{"formula": "BiSbSTe2", "case": "2D form", "xc": "HSE06@PBE", "computed VBM–CBM gap [eV]": 1.25}
{"formula": "SnPtSSe3", "sg": "Pm", "xc": "PBE+D3(BJ)", "G_H [GPa]": 28.47, "Hill-averaged Young's modulus [GPa]": 71.26, "Poisson's ratio (Voigt–Reuss–Hill average)": 0.252}
{"formula": "GaAlNP", "sg": "P3m1", "case": "(11-20) surface plane, 6.9 Å thick", "xc": "DFT-LDA", "ionisation energy [eV]": 5.35}
{"formula": "ordered Zr0.5Ti0.5Si", "sg": "P21/m", "case": "(010) surface plane, 3.7 Å thick", "xc": "r²SCAN", "density of states N(E) averaged over approximately E_F ± 0.2 eV [states/eV per atom]": 0.590}
{"formula": "Pd4Co2Si3", "sg": "Amm2", "xc": "r²SCAN", "total magnetic moment per atom [μ_B/atom]": 0.22}
{"formula": "bct Sn", "sg": "I4/mmm", "case": "(110) surface plane, 10.0 Å thick", "xc": "GGA-PBE", "density of states N(E) averaged over approximately E_F ± 0.2 eV [states/eV per atom]": 0.517}
{"formula": "YTaO4", "sg": "P21", "lab value": "YTaO4 (P2/c): optical gap 5.1 eV (at an unstated temperature, from absorption and luminescence, on a powder)", "xc": "HSE06@PBE", "computed VBM–CBM gap [eV]": 5.02}
{"formula": "SnGeSiN4", "sg": "Pm", "case": "neutral V_Sn defect (site 1 of 2), 28 atoms per supercell, pure elements as reference", "xc": "GGA-PBE", "energy of formation [eV]": 7.54}
{"formula": "Sc2AlN3", "sg": "Cmcm", "xc": "DFT-LDA", "mean atomic volume [Å3/atom]": 10.1}
{"formula": "2H-NbS2", "sg": "P63/mmc", "xc": "r2SCAN+D3(BJ)", "density of states N(E) averaged over approximately E_F ± 0.2 eV [states/eV per atom]": 0.891}
{"formula": "WMoS3Se", "sg": "P3m1", "case": "Ta substituting for Mo, 1 in 4", "xc": "r2SCAN+D3(BJ)", "substitutional energy [eV]": -0.77}
{"formula": "diamond cubic Si", "sg": "Fd-3m", "lab value": "volume 20.02 Å³/atom (diffraction)", "xc": "GGA-PBE", "mean atomic volume [Å3/atom]": 20.5}
{"formula": "In2Al5P6As", "sg": "Cm", "case": "neutral Al vacancy (site 5 of 5), 42-atom cell", "xc": "GGA-PBEsol", "remark": "doubtful: the moment doesn't fit the electron count, so bands are partly filled on this k-mesh", "total magnetization of the cell [Bohr magnetons]": 0.875, "largest atomic spin magnetic moment [Bohr magnetons]": 0.037}
{"formula": "ordered In0.5Al1.5O3", "sg": "R3", "case": "Zn_Al defect (site 1 of 3), 1/12 substitution", "xc": "GGA-PBEsol", "total magnetization of the cell [Bohr magnetons]": 0.999, "largest atomic spin magnetic moment [Bohr magnetons]": 0.082}
{"formula": "SnSi2", "sg": "Cm", "case": "neutral V_Sn defect, tin-rich, 30 atoms/cell", "xc": "GGA-PBEsol", "remark": "doubtful: it includes the strain energy of another functional's geometry", "energy of formation [eV]": 3.41}
{"formula": "MoO3-II", "sg": "P21/m", "case": "H_O defect (site 2 of 3), 1/24 substitution", "xc": "DFT-LDA", "remark": "doubtful: it includes the strain energy of another functional's geometry", "substitutional energy [eV]": 3.04}
{"formula": "MnZnCl4", "sg": "C2/m", "xc": "rVV10", "unit cell dimension a [Å]": 11.72, "unit cell dimension b [Å]": 3.648, "c lattice constant [Å]": 6.336, "ρ_calc [g/cm³]": 3.267, "average nearest-neighbor distance [Å]": 2.513, "∠(a, c) of the conventional cell [°]": 100.4}
{"formula": "InGaO3", "sg": "R3c", "case": "neutral V_Ga defect, 40 atoms per supercell, pure elements as reference", "xc": "GGA-PBE", "energy of formation [eV]": 8.44}
{"formula": "NbSbO5", "sg": "Cmc21", "xc": "SevenNet-0 (machine-learned potential)", "G_H [GPa]": 25.39, "Hill-averaged Young's modulus [GPa]": 69.85, "max. Γ phonon freq. (computed cell) [1/cm]": 850.7, "Poisson's ratio (Voigt–Reuss–Hill average)": 0.376, "longitudinal wave velocity of the polycrystalline aggregate [km/s]": 5.173, "transverse elastic wave velocity in the polycrystal [km/s]": 2.308}
{"formula": "OsPtO4", "sg": "Cmmm", "case": "(010) surface, 9.7 Å film", "xc": "GGA-PBE", "density of states N(E) averaged over approximately E_F ± 0.2 eV [states/eV per atom]": 0.860}
{"formula": "Ni2STe", "sg": "R3m", "xc": "DFT-LDA", "remark": "doubtful: it includes the strain energy of another functional's geometry", "ΔH_f [eV atom⁻¹]": -0.19}
{"formula": "TiSiO4", "sg": "I41md", "xc": "DFT-LDA", "remark": "doubtful: it includes the strain energy of another functional's geometry", "mixing energy relative to TiO2 and SiO2 in the P42/mnm structure [meV atom⁻¹]": 75.72}
{"formula": "ordered Sn1.5Ge0.5C", "sg": "I-4m2", "xc": "r²SCAN", "density of states N(E) averaged over approximately E_F ± 0.4 eV [states/eV per atom]": 0.282}
{"formula": "HfSnS3Se", "sg": "Cm", "case": "2D form, N = 2 layers", "xc": "PBE+D3(BJ)", "cleavage energy E_cl [J m-2]": 0.36}
{"formula": "Hf3S5Se", "case": "sheet", "xc": "HSE", "ionisation energy [eV]": 6.81}
{"formula": "Cd8TeS3Se4", "sg": "R3m", "xc": "GGA-PBEsol", "electron effective mass m* [m_0]": 0.06}
{"formula": "3R-Nb2CS2", "case": "2D form, N = 2 layers", "xc": "PBE+D3(BJ)", "average nearest-neighbor distance [Å]": 2.328, "geometric thickness (center to center of the outermost atoms) [Å]": 14.04, "average spacing between neighboring layers [Å]": 8.390}
{"formula": "AlIn5N6", "sg": "P31m", "xc": "GGA-PBE", "G_H [GPa]": 61.57, "Hill-averaged Young's modulus [GPa]": 159.9, "mixing energy relative to InN and AlN in the P63mc structure [meV atom⁻¹]": 20.64, "Poisson's ratio (Voigt–Reuss–Hill average)": 0.299, "Vickers hardness (empirical model) [GPa]": 9.297, "longitudinal wave velocity of the polycrystalline aggregate [km/s]": 5.824}
{"formula": "Nb2WMoSe8", "sg": "Pmm2", "case": "neutral Se vacancy (next to 2 Mo and 1 Nb), 24-atom cell, from the pure elements", "xc": "r2SCAN+rVV10", "remark": "doubtful: it includes the strain energy of another functional's geometry", "energy of formation [eV]": 2.98}
{"formula": "tetragonal HfO2", "case": "(100) surface plane, 5.4 Å thick", "lab value": "HfO2 (phase not stated): electron affinity 2.7 eV", "xc": "DFT-LDA", "electron affinity (EA) [eV]": 2.46}
{"formula": "TaGe2", "sg": "P3212", "case": "neutral C_i defect, simulation box of 27 atoms", "xc": "TPSS", "density of states N(E) averaged over approximately E_F ± 0.4 eV [states/eV per atom]": 0.318}
{"formula": "Mo2SSeTe2", "sg": "P3m1", "case": "neutral S-on-Se antisite, 24-atom cell, from the pure elements", "xc": "rev-vdW-DF2", "energy of formation [eV]": -0.48}